Simulation summary

formula & space group & case & observed & method & result \\
\hline
γ-nitrogen & - & under 3 GPa pressure & N2 (Pa-3): optical gap = 8.5 eV (film, 6 K, VUV absorption) & HSE06+D3 & calculated band gap 8.2 eV \\
HfZrTi2S8 & P3m1 & -1% uniaxial strain along [11-20] & - & rVV10 & volume 21 Å³ per atom \\